Calculated properties

HgIn2Se4 in P-42m
functional: r²SCAN
theoretical E$_{g}$: 1.04 eV
observed: HgIn2Se4 (I-4): band gap = 1.58 eV (experimental column of Table 2)

Al$_{2}$BaS$_{4}$ in No. 97
functional: LDA
theoretical smallest valence-to-conduction band gap at the same k-point: 3.611 eV
observed: Al2BaS4 (cubic, Pa-3): band gap = 4.1 eV

MnSr$_{2}$O$_{2}$F$_{2}$ in No. 139
functional: HSE
remark: not the ground state; doubtful: the run may have ended in a false, metastable or unconverged electronic or spin state; without LO-TO splitting
ω$_{max}$(Γ): 493 1/cm

B2NP in P3m1
functional: GGA-PBEsol
frequency of the lowest Γ-point optical mode (negative values denote imaginary frequencies): 266.1 1/cm
orientation-averaged phonon thermal conductivity at 300 K: 53.13 W/(m K)
lattice thermal conductivity perpendicular to the c axis at 300 K: 50.00 W/(m K)
c-axis κ$_{lat}$ at 300 K: 59.39 W/(m K)
directionally averaged lattice thermal conductivity at 300 K without isotope scattering: 55.42 W/(m K)

CoGaSn in F-43m
functional: GGA-PBEsol
elastic Debye temperature θ$_{D}$: 308.6 K

GePTe3 in R-3, +1.5% biaxial strain in the (0001) plane
functional: vdW-DF3-opt2
frequency of the lowest Γ-point optical mode (negative values denote imaginary frequencies): 46.31 1/cm

CdPb$_{4}$STe$_{4}$ in No. 166
functional: HSE
theoretical E$_{g}$: 0.79 eV

AlInSe$_{2}$Te in No. 8, +1.6% equibiaxial strain in (001), other strain components zero
functional: r2SCAN+rVV10
remark: doubtful: the gap is so narrow that the bands may be crossed or inverted
theoretical E$_{g}$: 0.08 eV

Ru$_{4}$Sr$_{2}$Si$_{2}$AsP in No. 38, -3% strain applied along the [010] axis
functional: r2SCAN+D3(BJ)
remark: doubtful
energy difference ΔE with respect to the unstrained lattice: 13.46 meV per atom

Y$_{2}$SSeH$_{2}$ in No. 164
functional: HSE
theoretical E$_{g}$: 2.82 eV

AgSbO$_{3}$ in No. 12
functional: r²SCAN
frequency of the lowest Γ-point optical mode (negative values denote imaginary frequencies): 63.04 1/cm
orientation-averaged phonon thermal conductivity at 300 K: 2.927 W/(m K)
directionally averaged lattice thermal conductivity at 300 K without isotope scattering: 2.933 W/(m K)

delafossite InAgO$_{2}$, +2.4% strain applied along the [1$\bar{1}$00] axis
functional: HSE
unit cell dimension a: 3.349 Å
c-axis length: 18.81 Å
D$_{calc}$: 7.053 g/cm³
mean nearest-neighbour distance: 2.106 Å
shortest In–neighbor distance in the first coordination shell: 2.178 Å
longest In–neighbour distance in the first coordination sphere: 2.211 Å
observed: unstrained InAgO2 (3-layer polytype, R-3m): a = 3.276, c = 18.875 Å (powder X-ray diffraction)

Hg$_{4}$Be$_{2}$TeSe$_{5}$ in No. 8, (001) biaxial strain, ε = -1.5%
functional: r²SCAN
theoretical E$_{g}$: 0.53 eV

Mo$_{4}$WNb$_{3}$ in No. 123
functional: HSE
frequency of the lowest Γ-point optical mode (negative values denote imaginary frequencies): 59.77 1/cm

HfSrF$_{6}$ in No. 225, starting from the Fm-3m structure
functional: r²SCAN
remark: without LO-TO splitting
ω$_{max}$(Γ): 629 1/cm

Zn$_{3}$Hg$_{2}$MgS$_{6}$ in No. 156
functional: r2SCAN+D3(BJ)-ATM
m$_{h}$* (harmonic average over directions): 0.508 m0